DFT results

1. Ba2ScGaO4F2 in #139, (110)-plane biaxial strain: +0.5%: MACE-MPA-0 (machine-learned potential) volume per atom 14.3 Å^3/atom
2. CrSi2 in P6422: PET-OMat-S+D3(BJ) (machine-learned potential) volume per atom 11.5 Å^3/atom [experiment: volume 12.02 Å³/atom (diffraction)]
3. SnSSe in R3m: PBE volume per atom 26.3 Å^3/atom
4. Si5CGe4 in #119, (001)-plane biaxial strain: +2%: GFN1-xTB (tight binding) volume per atom 20.5 Å^3/atom
5. WTiO4 in #65: PET-OMAD-S (machine-learned potential) volume per atom 10.7 Å^3/atom
6. CoMo in P-6m2: PBE volume per atom 13.3 Å^3/atom
7. Ag2S in #63, (001)-plane biaxial strain: -0.8%: PW91 (remark: doubtful: it relaxed to a cell whose proportions differ from the given one's by over 8%) volume per atom 22.3 Å^3/atom [experiment: unstrained Ag2S (P21/c): volume 18.93 Å³/atom (diffraction)]
8. 8H-SiC, (0001)-plane biaxial strain: -0.8%: Tersoff (force field) volume per atom 9.7 Å^3/atom [experiment: unstrained SiC (8-layer polytype, P63mc): volume 10.34 Å³/atom (diffraction)]